Simulation summary

r²SCAN+rVV10 gives CuPt2Se4 (space group P2/m, #10) a K_0 of 91 GPa.

DFT (r2SCAN) predicts that Ag2B2Te3Se (space group C2) has a lattice thermal conductivity along the a axis at 300 K from the Boltzmann transport equation with r2SCAN of 0.70 W/m-K, a r2SCAN lattice thermal conductivity κ_L in the b direction at 300 K from the phonon Boltzmann equation of 0.84 W/m-K, a c-axis phonon thermal conductivity κ_ph at T = 300 K (Boltzmann transport equation, r²SCAN meta-GGA) of 0.80 W/m-K, a mean free path above which phonons carry half of the heat at 300 K (Boltzmann transport, r²SCAN) of 4.3 nm, a κ_L (avg., isotopically pure, 300 K, r2SCAN-BTE) of 0.78 W/m-K and a r2SCAN BTE 4ph share of heat-carrying phonon scattering at T = 300 K of 26.2 %.

Boltzmann equation in r²SCAN gives huntite-type PrAl3(BO3)4 a wave-like tunneling fraction of the lattice thermal conductivity at 300 K from the Boltzmann transport equation with r2SCAN of 5.31 %, a lattice thermal conductivity anisotropy ratio κ_max/κ_min at 300 K (BTE, r2SCAN) of 1.06, a lowest principal lattice thermal conductivity at 300 K from the phonon Boltzmann equation with r2SCAN force constants of 10.12 W/m-K, an average frequency-normalised phonon linewidth at 300 K (Boltzmann transport, r2SCAN) of 1.03 % and a directionally averaged lattice contribution to the thermal conductivity at 300 K (DFT, r2SCAN) of 10.5 W/m-K.

r²SCAN+rVV10 gives KPbPS4 (space group Pnma) a shear modulus of 7 GPa and a Young's modulus of elasticity of 19 GPa.

Ziman's formula (on r²SCAN's electron-phonon coupling, with PBEsol's spin-orbit correction) gives W3Si4 (space group I4/mmm, #139) a temperature coefficient of the phonon-limited resistivity at 300 K (r2SCAN, with any spin-orbit correction) of 0.399 % per K.

DFT (r2SCAN) predicts that the (100) surface of TlPaO3 (space group Pm-3m) has a surface energy of 0.8 J/m^2.

DFT (r2SCAN) gives a (0001) slab of Sc2Rh3In (space group P-3m1, #164) a work function φ of 3.1 eV.

DD-RSH-CAM with spin-orbit coupling predicts that raspite (PbWO4) has a theoretical band gap of 4.6 eV. As measured, PbWO4 (P21/c) has an optical gap of 3.75 eV (6 K, exciton band from reflectance with Kramers-Kronig analysis).

AMSET without the carriers' screening of phonons (r²SCAN's bands fitted to HSE06's, with spin-orbit coupling) predicts that Si2TeS2 (space group Cc, #9) has a p-type carrier mobility at 600 K computed with AMSET of 5 cm²/(V s), a maximum p-type power factor at 600 K from AMSET of 6.7 μW/(cm K²), a p-type Seebeck coefficient S (10¹⁹ cm⁻³, 600 K, AMSET) of 471 uV/K, a maximum p-type thermoelectric figure of merit at 600 K (assumed κ_L) of 0.31, a hole mobility μ_h at 600 K along the second-highest-mobility axis (AMSET) of 6 cm²/(V s) and a polar optical phonon scattering rate of holes in the pure crystal at 600 K of 217.4 per ps.

DFT (r2SCAN) gives MnCo5Al4 (space group P4/mmm, #123) a volume of 11 Å³/atom.

r²SCAN, with independent particles predicts that ScPtSn (space group P-62c, #190) has an imaginary refractive index k of the film at 365 nm of 2.70 and an optical constant n of the film at a wavelength of 365 nm of 2.78.

DFT (r2SCAN) predicts that AsPO5 (space group P212121, #19) has a high-frequency dielectric constant ε_∞ (r2SCAN) of 3.08.

DFT-PBEsol predicts that a (021) slab of YGe3 (space group Cmcm, #63) has a work function φ of 4.5 eV.

derived from AMSET without the carriers' screening of phonons (r²SCAN's bands fitted to HSE06's, with spin-orbit coupling), and from the phonons' Boltzmann equation (r²SCAN+rVV10) gives In2Se3 (space group Cc) (temperature: 600, bands: hse06, carriers: holes, doping: 19) a peak p-type ZT at 600 K with the lattice thermal conductivity scaled from 300 K of 0.183.

hybrid DFT (HSE06) predicts that luzonite-type InGa3P4 (space group P-43m, #215) has a formation energy of -0.5 eV per atom.

vdW-DF-cx predicts that HfMoSi (space group Pnma, #62) has a formation energy of -0.7 eV per atom.